Computed values

crystal, symmetry, system, functional, remark, top optical phonon [cm⁻¹], experimental value
cubic Ag2O, Pn-3m, +1.6% biaxial strain in the (001) plane, LDA, without LO-TO splitting, 604, "unstrained Ag2O (Pn-3m): highest zone-centre phonon = 540 cm⁻¹ (powder, 300 K, far-infrared absorption)"
CdSb2TiS6, R3, -, SevenNet-l3i5 (machine-learned potential), without LO-TO splitting, 308, -
Cs2HfI6, Fm-3m, +1% biaxial strain in the (110) plane, r²SCAN, without LO-TO splitting, 150, -
ordered W0.5Mo0.5Se2, P-6m2, -, PET-OMAD-S+D3(BJ) (machine-learned potential), without LO-TO splitting, 358, -
fluorite-type PtSn2, -, -, PBEsol, without LO-TO splitting, 144, -
L12 Ag3Au, -, -, PBEsol, without LO-TO splitting, 174, -
Ti3HfCN3, Amm2, -, PET-OMat-S (machine-learned potential), without LO-TO splitting, 699, -
TiSnS4, -, "atomically thin sheet, in-plane ε_xx = ε_yy = -1.5%", MACE-MPA-0 (machine-learned potential), without LO-TO splitting, 307, -
InGa5N5Sb, P3m1, -, MACE-MPA-0 (machine-learned potential), without LO-TO splitting, 670, -
Y2AlInN4, I-4m2, -, PET-MAD-S 1.6 (machine-learned potential), without LO-TO splitting, 608, -
BaAl2TiO6, R32, -, MACE-MPA-0 (machine-learned potential), without LO-TO splitting, 769, -
InGaAl2O6, R3, -, PBE, without LO-TO splitting, 658, -
defect chalcopyrite CdIn2Te4, I-4, -, LDA, without LO-TO splitting, 179, CdIn2Te4 (I-42m): highest zone-centre phonon = 169 cm⁻¹ (infrared reflectivity)
ordered Mg0.75Zn0.25O, Cmmm, under biaxial strain of -2% in the (001) plane, rigid-ion Morse (force field), without LO-TO splitting, 732, -
HfZrO4, P-4m2, -, PBE, without LO-TO splitting, 637, -
LuHf2Zr, Pmm2, -, r²SCAN, without LO-TO splitting, 156, -
GaBP2, P3m1, -, PBEsol, without LO-TO splitting, 707, -
Au2AgSn, P-6m2, -, SevenNet-l3i5 (machine-learned potential), without LO-TO splitting, 144, -
SiGe7, Amm2, "+2% uniaxial strain along [010], other dimensions held", PET-MAD-S 1.6 (machine-learned potential), without LO-TO splitting, 373, -
BN, F-43m, -2.4% uniaxial strain along [110], MACE-MPA-0+D3(BJ) (machine-learned potential), without LO-TO splitting, 1032, "unstrained BN (zinc blende, F-43m): highest zone-centre phonon = 1055 cm⁻¹ (UV Raman)"
Mn2Co3Ni3, Pmm2, -, MEAM (force field), without LO-TO splitting, 294, -
WO3, P4/nmm, +1% uniaxial strain along [110], PBEsol, without LO-TO splitting, 1016, -
cubic Laves phase ZrMo2, -, "(001) in-plane biaxial strain of +1.6%, no out-of-plane cell relaxation", PET-OMat-S (machine-learned potential), without LO-TO splitting, 300, -
ordered NbGe0.5Sn0.5, P3m1, -, PET-OMat-S (machine-learned potential), without LO-TO splitting, 219, -